crystal  symmetry  system  method  remark  calculated energy band gap [eV]  expt.
Mo3WNb3  R3m  +3% (0001) biaxial strain, out-of-plane dimension fixed  r2SCAN meta-GGA  -  0.00  -
PtPdNi2Ge4  Pm  +0.75% biaxial strain in the (001) plane  GGA-PBEsol  -  0.00  -
delta-GaSe  -  +1% uniaxial deformation along [11-20], cell otherwise fixed  DFT-LDA  -  0.63  GaSe (P63mc): band gap 3.5 eV (film, 1 layer, 77 K, scanning tunnelling spectroscopy)
CsGeI3  P21/m  -  GGA-PBEsol  -  2.04  CsGeI3 (perovskite): band gap 1.6 eV
monoclinic HfO2  P21/c  -  HSE06 hybrid DFT  -  5.69  band gap 5.7 eV (monoclinic)
Re3V3Pt2  P-6m2  -  GGA-PBE  -  0.00  -
MgCuSn  F-43m  -  SCAN  -  0.00  -
In2SeS  R3m  -  HSE06@PBE  -  0.94  -
VNbTiHfN4  P2/m  at the lattice parameters of HfTiTaNbN4  GGA-PBEsol  -  0.00  -
cubic diamond (C)  -  -3% isotropic strain within the (001) plane  PBE+D3  -  3.88  unstrained C (diamond, Fd-3m): band gap 5.5 eV
Zr3N2O3  Cmcm  -  MS2  doubtful: the k-points may have missed a band edge, or a crossing of bands  3.17  -
PtWHf2Si4  Pm  -  GGA-PBE  -  0.00  -